Simulation summary

isotropic Eliashberg theory in r2SCAN run on rhombohedral N7Ti6Zr (R-3, rhombohedral), spin-orbit: if heavy finished: r2SCAN superconducting transition temperature from isotropic Eliashberg theory including any spin-orbit correction = 5.3 K
r2SCAN+U run on WMoO4 (P2/c) finished: volumetric mass density = 8.10 g/cc, energy above the convex hull of competing phases = 62 meV per atom
r2SCANh run on orthorhombic AlLiO4Ti (P2_12_12_1, orthorhombic) finished: total magnetic moment per atom = 0.00 μB/atom
r²SCAN run on hexagonal LaNb3O6 (P6_322, hexagonal) finished: B0 = 164 GPa
r²SCAN run on tetragonal AlAsO4 (I4_1md, tetragonal) finished: LTC in the direction of easiest heat flow at 300 K from the phonon Boltzmann equation at the r2SCAN level = 31.06 W m⁻¹ K⁻¹
r2SCAN+rVV10 run on monoclinic GeTe2Tl (P2_1/c, monoclinic) finished: ΔEf = -0.18 eV atom⁻¹
r2SCAN+DMFT at 600 K with a fixed double counting, paramagnetic, with an assumed rate for phonons run on tetragonal As7Fe12Tb5 (P4/mmm, tetragonal), double counting: fixed, bands: r2scan, kelvin: 600 finished: electrical resistivity at 600 K from dynamical mean-field theory = 237 μΩ-cm, Seebeck coefficient S of the paramagnetic phase at T = 600 K from DMFT = -6 uV/K
HSE run on triclinic Al3Ga2I9Se (P1, triclinic) finished: computed minimum direct band gap = 4.22 eV
r2SCAN+U run on orthorhombic CoNaO2 (Pna2_1, orthorhombic) finished: ΔEf = -1.41 eV atom⁻¹
r²SCAN run on trigonal AlN8Zr6 (P3m1, trigonal) finished: total magnetic moment per atom = 0.00 μB/atom
r²SCAN run on orthorhombic In4NiSr (Cmcm, orthorhombic) finished: signed spin polarisation of the current (majority +, minority −) = 0.00 %, smallest unscreened plasma frequency for any polarisation direction = 3.94 eV, max. eigenvalue of the ωp tensor = 5.89 eV, ρλ product = 16.6 10⁻¹⁶ Ω m², ρ × λ (best axis) = 12.1 10⁻¹⁶ Ω m², product of bulk resistivity and mean free path along the least favourable axis = 24.0 10⁻¹⁶ Ω m²
r²SCAN run on cubic Al3Cu12Si4 (I-43d, cubic) finished: rms electron velocity at the Fermi level = 3.84 10⁵ m/s, plasma frequency along the a axis = 3.35 eV, ωp (E ∥ b) = 3.35 eV, plasma frequency ωp along c = 3.35 eV
r²SCAN run on rhombohedral CaHfO3 (R3c, rhombohedral) finished: ΔEf = -3.64 eV atom⁻¹; vs expt.: CaHfO3 (Pnma): formation enthalpy -3.755 eV/atom (298 K)
r²SCAN run on trigonal BaN3Zr2 (P-3m1, trigonal) finished: total magnetic moment per atom = 0.00 μB/atom
r²SCAN run on hexagonal AlN2Ta (P6_3/mmc, hexagonal), temperature: 300 finished: LTC in the direction of easiest heat flow at 300 K from the phonon Boltzmann equation at the r2SCAN level = 55.63 W m⁻¹ K⁻¹, direction-averaged phonon thermal conductivity of the isotopically pure crystal at 300 K from the Boltzmann transport equation with r2SCAN = 48.80 W m⁻¹ K⁻¹, Γ_4ph/Γ_total of heat-carrying phonons at 300 K (r2SCAN, BTE) = 2.7 %, Λ at κ_cum/κL = 0.5 (r2SCAN phonon BTE, 300 K) = 74.3 nm, κ_lat along the a axis at 300 K from the phonon Boltzmann equation in r2SCAN = 55.63 W m⁻¹ K⁻¹, r2SCAN lattice thermal conductivity κL in the b direction at 300 K from the phonon Boltzmann equation = 55.63 W m⁻¹ K⁻¹
Boltzmann equation in r2SCAN run on orthorhombic AlGdO3, temperature: 300 (remark: without scattering by spins) finished: lattice thermal conductivity (κxx + κyy + κzz)/3 at 300 K (r2SCAN, BTE) = 10.17 W m⁻¹ K⁻¹, lattice thermal conductivity along the least conductive direction at 300 K (r2SCAN) = 9.00 W m⁻¹ K⁻¹, ratio of κL in the most conductive direction to that in the least conductive at 300 K (Boltzmann transport, r²SCAN) = 1.25
AMSET without the carriers' screening of phonons (r2SCAN's bands fitted to HSE06's, with spin-orbit coupling) run on KSnSb (R3m), temperature: 600, bands: hse06, carriers: electrons, doping: 19 finished: AMSET thermopower at n = 10¹⁹ cm⁻³ and T = 600 K = -378 uV/K
r²SCAN run on (001)-oriented tetragonal CdCu2S4Si surface (P-42m, tetragonal) finished: ionisation energy = 4.75 eV
r²SCAN run on orthorhombic C3MoTi3 (Cmcm, orthorhombic) finished: B0 = 246 GPa
HSE run on tetragonal ordered Hg0.5Cd0.5S (P-4m2, tetragonal) finished: computed band-gap energy = 1.22 eV
r2SCAN+rVV10 run on tetragonal BiLaOSe2 (P4/nmm, tetragonal) finished: κ_lat along the a axis at 300 K from the phonon Boltzmann equation in r2SCAN = 3.83 W m⁻¹ K⁻¹, r2SCAN lattice thermal conductivity κL in the b direction at 300 K from the phonon Boltzmann equation = 3.83 W m⁻¹ K⁻¹, phonon thermal conductivity along the c axis at 300 K from r2SCAN Boltzmann transport calculations = 0.64 W m⁻¹ K⁻¹, Λ at κ_cum/κL = 0.5 (r2SCAN phonon BTE, 300 K) = 6.9 nm, direction-averaged phonon thermal conductivity of the isotopically pure crystal at 300 K from the Boltzmann transport equation with r2SCAN = 2.79 W m⁻¹ K⁻¹, Γ_4ph/Γ_total of heat-carrying phonons at 300 K (r2SCAN, BTE) = 9.2 %
r²SCAN run on orthorhombic AsGdO (Imm2, orthorhombic) finished: computed band-gap energy = 0.00 eV
r²SCAN run on monoclinic Mo4O15Y2 (P2_1/c, monoclinic) finished: volume per atom = 15.9 A^3/atom; vs expt.: volume 15.79 Å³/atom (293 K, diffraction)
a fit to the RPA's screening (on r2SCAN's bands) run on orthorhombic InSe (Pnma, orthorhombic) finished: range-separation parameter = 1.16 Å⁻¹
r²SCAN run on trigonal As6HfMoTa4 (P3m1, trigonal) finished: volume per atom = 17.5 A^3/atom
Boltzmann equation in r2SCAN run on rhombohedral MgO3Pt (R-3, rhombohedral), temperature: 300 finished: lattice thermal conductivity (κxx + κyy + κzz)/3 at 300 K (r2SCAN, BTE) = 21.09 W m⁻¹ K⁻¹, smallest eigenvalue of the κL tensor at 300 K (r2SCAN-BTE) = 13.73 W m⁻¹ K⁻¹, ratio of κL in the most conductive direction to that in the least conductive at 300 K (Boltzmann transport, r²SCAN) = 1.80, ⟨Γ/ω⟩ (phonon BTE, r2SCAN, 300 K) = 0.83 %, coherence fraction κC/(κP + κC) at 300 K from r2SCAN BTE calculations = 0.98 %
r²SCAN run on monoclinic BGa3N4 (Cm, monoclinic) finished: electron effective mass = 0.29 m₀
DD-RSH-CAM with spin-orbit coupling run on monoclinic BCdLiSe3 (Cc, monoclinic) finished: computed bandgap difference (lowest direct − fundamental, DD-RSH-CAM) = 0.11 eV
r2SCAN+U run on (111)-oriented monoclinic AuCuO2 surface (P2_1/c, monoclinic) finished: E_vac − EF = 5.95 eV
HSE run on monoclinic AsNaSe2 (Cc, monoclinic) finished: computed band-gap energy = 1.75 eV; vs expt.: AsNaSe2 (Pc): band gap 1.75 eV (powder, optical absorption edge)
r²SCAN run on orthorhombic FeOsSi4 (Cmce, orthorhombic) finished: ΔEf = -0.36 eV atom⁻¹
HSE run on NiIr2 (Pnma) finished: volume per atom = 13.3 A^3/atom